* ScHfIrRh (F-43m, No. 216): PBEsol+DMFT calculated band gap 0.0 eV
* L12 NiAu3 (Pm-3m): vdW-DF-C09 density of states within about 0.2 eV of the Fermi level 0.723 states/eV per atom, energy relative to the P4/mmm structure 70.20 meV/atom
* SrCaNb2N2O4 (I4mm, No. 107): Hartree-Fock volume 15 Å³/atom
* Zn3SiGe2P6 (C2): r²SCAN energy of formation -0.3 eV/atom
* La2Rh2Ag (P2/m, No. 10): GGA-PBEsol (remark: doubtful: it relaxed to a cell whose proportions differ from the given one's by over 8%) lowest optical phonon at the zone centre (negative if imaginary) 46.55 cm⁻¹
* Ga2AlN3 (Cmc21, No. 36): BEEF-vdW calculated band gap 2.6 eV; vs lab value: Ga2AlN3 (alloy, P63mc): band gap = 4.09 eV (film, photoluminescence peak)
* TiNb4 (C2/m, No. 12): HSE calculated band gap 0.0 eV
* WSTe (R3m): r2SCAN+D3(BJ) lattice constant a 3.347 Å, lattice constant c 19.83 Å, density 8.895 g/cm³, mean distance to the nearest neighbour 2.522 Å, shortest distance from S to its first shell of neighbours 2.428 Å, longest distance from S to its first shell of neighbours 2.428 Å
* TiMoCN (I-4m2, No. 119), on the lattice of TiNbCN: GGA-PBEsol density of states within about 0.2 eV of the Fermi level 0.599 states/eV per atom
* TlScF6 (R-3), +2.4% uniaxial strain along [0001]: r²SCAN lowest optical phonon at the zone centre (negative if imaginary) 102.1 cm⁻¹, mean electronic relative permittivity 2.469, long-wavelength refractive index (mean over directions) 1.571, birefringence (extraordinary less ordinary index) 0.046
* B4NAs2Bi (I-4, No. 82): SevenNet-l3i5 (machine-learned potential) energy of formation 0.3 eV/atom
* vacancy-ordered double perovskite Cs2HfBr6: PET-OMat-S (machine-learned potential) (remark: without LO-TO splitting) top optical phonon 192 cm-1
* NbW4 (I4/mmm, No. 139): HSE calculated band gap 0.0 eV
* wurtzite CdSe (P63mc), -1.5% biaxial strain in the (11-20) plane: HSE calculated band gap 1.6 eV; vs lab value: unstrained CdSe (P63mc): band gap = 1.74 eV (300 K)
* SbRuO3 (R3c): vdW-DF-cx energy of formation -1.1 eV/atom
* SiO2 (C2221, No. 20): PET-OMAD-S (machine-learned potential) (remark: without LO-TO splitting) top optical phonon 1231 cm-1; vs lab value: SiO2 (P42/mnm): highest zone-centre phonon = 966.2 cm⁻¹ (Raman)
* RbK4CuO2Te (P4/mmm): PBEsol+D3(BJ) calculated smallest direct gap 1.141 eV
* InAlGa2TeSe3 (Cm, No. 8), -0.8% biaxial strain in the (100) plane: B1WC calculated band gap 1.6 eV
* NaGaGeS4 (I-4, No. 82): vdW-DF3-opt2 mean electron mass 0.41 m_e
* Cu3Ti (Fm-3m): HSE energy of formation 0.0 eV/atom
* ScRbO2 (R-3m, No. 166): GGA-PBEsol volume 16 Å³/atom; vs lab value: ScRbO2 (P63/mmc): volume = 14.63 Å³/atom (diffraction)
* CuCl3 (C2/m, No. 12), -1.2% uniaxial strain along [001]: rVV10 highest zone-centre vibration of the computed cell 270.5 cm⁻¹, largest spin moment on one atom 0.681 μB, energy relative to the unstrained cell 0.224 meV/atom, uniaxial stress, positive in tension -0.280 GPa
* Co6In2CN (Fm-3m, No. 225): r²SCAN density of states within about 0.4 eV of the Fermi level 0.431 states/eV per atom, spin polarisation near the Fermi level -32.37 %, highest zone-centre vibration of the computed cell 628.5 cm⁻¹, largest spin moment on one atom 1.194 μB
* Te2Se (R3m, No. 160), -1% biaxial strain in the (0001) plane: LDA energy relative to the unstrained cell 1.338 meV/atom, mean in-plane stress, positive in tension -0.742 GPa